Simulation summary

At the SCAN level, Cr5Si3 in I4/mcm shows a cell volume per atom of 12.1 Å3/atom. In the lab, Cr5Si3 (I4/mcm) shows a volume of 12.18 Å³/atom (diffraction).
At the RPBE level, δ-CsPbI3 shows a cell volume per atom of 54.8 Å3/atom. Experiment gives it a volume of 47.46 Å³/atom (295 K, diffraction).
According to r²SCANh, Ba5Nb4O15 in P-3m1 has a cell volume per atom of 14.3 Å3/atom. Experimentally, Ba5Nb4O15 (P-3m1) has a volume of 14.28 Å³/atom (298 K, diffraction).
At the BLYP level, B2 TmAu shows a cell volume per atom of 23.5 Å3/atom. Experimentally, TmAu (Pm-3m) has a volume of 21.80 Å³/atom (diffraction).
According to vdW-DF3-opt2, Lu5Sn3 in P63/mcm has a cell volume per atom of 25.8 Å3/atom.
At the BEEF-vdW level, NaAsS2 in P21/c shows a cell volume per atom of 24.9 Å3/atom. In experiments on NaAsS2 (P21/c), the volume is 23.00 Å³/atom (diffraction).
According to HSE06+D3, Sr2YNbO6 in P21/c, monoclinic has a cell volume per atom of 13.6 Å3/atom. In the lab, it shows a volume of 14.05 Å³/atom (293 K, diffraction).
According to AM05, Sr(NO3)2 in Pa-3, cubic has a cell volume per atom of 13.4 Å3/atom. When it is measured, the volume is 13.23 Å³/atom (diffraction).
According to rev-vdW-DF2, A15 Mo3Si in Pm-3n has a cell volume per atom of 14.6 Å3/atom. In experiments on Mo3Si (Pm-3n), the volume is 14.61 Å³/atom (diffraction).
According to HSEsol, wurtzite-derived ZnSiN2 has a cell volume per atom of 10.1 Å3/atom.
At the vdW-DF2 level, Tl2Te3 in Cc shows a cell volume per atom of 42.1 Å3/atom. Measurements on Tl2Te3 (Cc) find a volume of 32.91 Å³/atom (diffraction).
At the PBE level, chalcopyrite ZnGeAs2 shows a cell volume per atom of 23.5 Å3/atom. When ZnGeAs2 (I-42d) is measured, the volume is 22.40 Å³/atom (diffraction).
According to HSEsol, matlockite-type LaOCl has a cell volume per atom of 18.9 Å3/atom. Measurements on it find a volume of 19.46 Å³/atom (diffraction).
At the HSE06 level, Ti3O5(OH)2 in C2/m, monoclinic shows a cell volume per atom of 11.7 Å3/atom. As measured, it has a volume of 11.31 Å³/atom (300 K, diffraction).
According to HSEsol, rock-salt ThN has a cell volume per atom of 16.7 Å3/atom. Experiment gives it a volume of 17.07 Å³/atom (diffraction).
According to r²SCAN, L12 ScAl3 has a cell volume per atom of 17.1 Å3/atom.
According to r²SCAN0, hedenbergite (CaFeSi2O6) has a cell volume per atom of 11.1 Å3/atom. As measured, it has a volume of 11.25 Å³/atom (diffraction).
According to r²SCAN, CsCl-type FeAl has a cell volume per atom of 12.6 Å3/atom. Experimentally, it has a volume of 12.32 Å³/atom (diffraction).
At the HSE06 level, MnP-type NiSi shows a cell volume per atom of 11.8 Å3/atom. As measured, NiSi (Pnma) has a volume of 12.10 Å³/atom (diffraction).
At the HSE06 level, Na2Te in Fm-3m shows a cell volume per atom of 32.1 Å3/atom. Experimentally, it has a volume of 32.60 Å³/atom (diffraction).
According to BLYP, Ba2B10O17 in P-1, triclinic (remark: it relaxed far from the starting structure) has a cell volume per atom of 11.6 Å3/atom. When Ba2B10O17 (P-1) is measured, the volume is 10.64 Å³/atom (296 K, diffraction).
At the vdW-DF3-opt2 level, stannite Cu2CoSnS4 shows a cell volume per atom of 19.2 Å3/atom. Experimentally, Cu2CoSnS4 (I-42m) has a volume of 19.63 Å³/atom (diffraction).
At the HSEsol level, rock-salt YbTe shows a cell volume per atom of 31.4 Å3/atom. In experiments on it, the volume is 32.25 Å³/atom (diffraction).
According to PBE, YbFe2O4 in R-3m, rhombohedral has a cell volume per atom of 12.5 Å3/atom. When YbFe2O4 (R-3m) is measured, the volume is 12.33 Å³/atom (diffraction).